Calculated properties

Calculations on Ni2PtZrSi4 (#6) (at 16 GPa) with MACE-MPA-0 (machine-learned potential) yield a cell volume per atom of 13.1 Å3/atom.

Calculations on AgInSn2 (P-6m2) with MACE-MPA-0 (machine-learned potential) yield a cell volume per atom of 27.1 Å3/atom.

Calculations on Cd2AsCl (#166) with PET-OMAD-S (machine-learned potential) yield a cell volume per atom of 23.1 Å3/atom.

With DFT-LDA, we obtain for ScBN2 (#123) (at 6 GPa) a cell volume per atom of 8.6 Å3/atom.

With DFT (PBE), we obtain for NbHfN2 (#187) a cell volume per atom of 11.3 Å3/atom.

With RPBE+SOC, we obtain for In2Bi (P6/mmm) a cell volume per atom of 31.7 Å3/atom.

With PET-OMat-S (machine-learned potential), we obtain for HfFe2O4 (#227) a cell volume per atom of 12.4 Å3/atom.

With r2SCAN meta-GGA, we obtain for NbTiCN (#160) a cell volume per atom of 10.4 Å3/atom.

With MACE-MPA-0 (machine-learned potential), we obtain for Cu2LiNaO4 (#2) a cell volume per atom of 11.1 Å3/atom.

With rigid-ion Morse (force field), we obtain for Sn2CoMnO6 (#146) (-3.6% biaxial strain in the (0001) plane) a cell volume per atom of 11.2 Å3/atom.

With PBE+D3(BJ), we obtain for Li2ClF (P4/mmm) (+3% uniaxial strain along [100]) a cell volume per atom of 12.8 Å3/atom.

Calculations on wurtzite cadmium telluride (#186) with Stillinger-Weber (force field) yield a cell volume per atom of 34.0 Å3/atom. Experimentally, CdTe (F-43m) has a volume of 34.01 Å³/atom (diffraction).

Calculations on Cs2NaYCl6 (Fm-3m) with PET-OMat-S (machine-learned potential) yield a cell volume per atom of 32.4 Å3/atom. When it is measured, the volume is 30.97 Å³/atom (diffraction).

With rigid-ion Morse (force field), we obtain for rutile GeO2 (P42/mnm) (+1% uniaxial strain along [100]) a cell volume per atom of 9.4 Å3/atom. As measured, unstrained GeO2 (P42/mnm) has a volume of 9.23 Å³/atom (diffraction).

With DFT (PBE), we obtain for PrH3O3 (P63/m) a cell volume per atom of 9.9 Å3/atom.

With DFT (PBEsol), we obtain for ZrTaC2 (Pmm2) (-1.5% biaxial strain in the (001) plane) a cell volume per atom of 11.5 Å3/atom.

Calculations on ZrN (P63/mmc) (-1% uniaxial strain along [0001]) with r2SCAN meta-GGA yield a cell volume per atom of 12.5 Å3/atom. As measured, unstrained ZrN (Fm-3m) has a volume of 11.99 Å³/atom (diffraction).

Calculations on TiCrCN (#8) with PET-OMat-S (machine-learned potential) yield a cell volume per atom of 9.4 Å3/atom.

Calculations on Sr3SiSe (#156) with r2SCAN meta-GGA yield a cell volume per atom of 34.6 Å3/atom.

Calculations on Al4GaAs5 (#44) (-0.5% uniaxial strain along [001]) with GFN1-xTB (tight binding) yield a cell volume per atom of 22.1 Å3/atom.

Calculations on Pt8Ge3Si5 (#6) (+1% uniaxial strain along [100]) with r2SCAN meta-GGA yield a cell volume per atom of 15.6 Å3/atom.

With r2SCAN meta-GGA, we obtain for rocksalt germanium selenide a cell volume per atom of 22.2 Å3/atom. Experiment gives GeSe (Pnma) a volume of 22.91 Å³/atom (diffraction).

Calculations on PdNiSi4 (R-3m) with DFT (PBEsol) yield a cell volume per atom of 14.5 Å3/atom.

With DFT (PBEsol), we obtain for hcp germanium (#194) a cell volume per atom of 18.2 Å3/atom. When Ge (Fd-3m) is measured, the volume is 22.63 Å³/atom (diffraction).